Q: What does DFT-r2SCAN give for hexagonal InGaO3?
A: The equilibrium volume at 300 K is 11.61 Å³/atom, the crystal density (300 K) is 6.65 g/cm^3, the static-lattice bulk modulus is 198 GPa, the bulk modulus (0 K) is 192 GPa, the bulk modulus (300 K) is 191 GPa and the heat capacity Cp at 300 K is 97.0 J/(mol K).
Measurements on InGaO3 (P63/mmc) find a volume of 11.42 Å³/atom (diffraction).